Calculated properties

## RbO3Br [R3m, rhombohedral]
WC results
volume per atom: 17.9 Å³/atom

## ordered Ge0.125Si0.875 [P3m1, trigonal]
PBEsol results
volume per atom: 20.3 Å³/atom

## ZrPdSn [F-43m]
PET-MAD-S 1.6+D3(BJ) (machine-learned potential) results
volume per atom: 21.1 Å³/atom
experimental value: volume 21.05 Å³/atom (diffraction)

## Ga2CuIr [P4/mmm, tetragonal]
r2SCAN results
volume per atom: 13.5 Å³/atom

## wurtzite BP, at p = 4 GPa
PBE+D3(BJ) results
volume per atom: 11.2 Å³/atom
experimental value: BP (F-43m) at ambient pressure: volume 11.77 Å³/atom (diffraction)

## B2 MgRh
PET-OMAD-S (machine-learned potential) results
volume per atom: 14.6 Å³/atom
experimental value: volume 14.88 Å³/atom (diffraction)

## WC-type NbN [P-6m2, hexagonal]
PET-OMat-S (machine-learned potential) results
volume per atom: 11.1 Å³/atom
experimental value: volume 10.44 Å³/atom (diffraction)

## TiSiC2 [P-4m2, tetragonal]
BLYP results
volume per atom: 12.2 Å³/atom